Computed values

When A15 Mo3Si ([110]–[001] shear strain: +3%) is calculated with GGA-PBEsol, the calculated band gap is 0.00 eV. In the lab, unstrained Mo3Si (Pm-3n) shows a band gap of 0 eV (a metal, no gap).
When Li2Ga in Cmcm is calculated with PET-OMat-S (machine-learned potential), the volume is 15.5 Å³/atom. In the lab, Li2Ga (Cmcm) shows a volume of 15.83 Å³/atom (diffraction).
We ran PBEsol+U on Ba2CuO2Br in R-3m and found that its calculated smallest direct gap is 2.863 eV.
When ordered ZnTe0.75S0.25 in Cm (uniaxial [010] strain of +3%, laterally clamped) is calculated with GGA-PBEsol, the hole mass (harmonic mean over directions) is 0.223 m_e, the energy relative to the unstrained cell is 5.735 meV/atom and the uniaxial stress, positive in tension is 2.478 GPa.
When rhombohedral KAsF6 (uniaxial [11-20] strain of +3%) is calculated with HSE06@PBE, the calculated smallest direct gap is 7.271 eV.
We ran MACE-MPA-0+D3(BJ) (machine-learned potential) on ordered Ta0.5Nb0.5N in Imm2 (remark: without LO-TO splitting) and found that its top optical phonon is 541 cm-1.
We ran r²SCAN on In2PSb in R3m (+1.5% uniaxial strain along [0001]) and found that its density of states within about 0.2 eV of the Fermi level is 0.027 states/eV per atom.
We ran GGA-PBE on α-Ga (-1% (100) biaxial strain) (remark: doubtful: the k-mesh, or the interpolation on it, may be too coarse) and found that its energy relative to the unstrained cell is 1.297 meV/atom and its mean in-plane stress, positive in tension is -1.087 GPa.